Within MACE-MPA-0 (machine-learned potential), ZrAl₂SrO₆ [P4/mmm] is found to have a formation energy of -3.04 eV per atom.

acetonitrile [P2₁/c] (at p = 3 GPa) was studied in LDA, where its volume equals 7.6 Å³ per atom. In the lab, C2H3N (P21/c) at ambient pressure shows a volume of 9.72 Å³/atom (293 K, diffraction).

Within PBEsol, mercury chromite [I4₁/amd] (-2% equibiaxial strain in (100)) is found to have a volume of 11.3 Å³ per atom. In the lab, unstrained HgCr2O4 (Fd-3m) shows a volume of 11.53 Å³/atom (293 K, diffraction).

Within HSE06, Co4InSn2Sb [I4/mmm] is found to have a density of states within about 0.2 eV of the Fermi level of 0.340 states/eV per atom.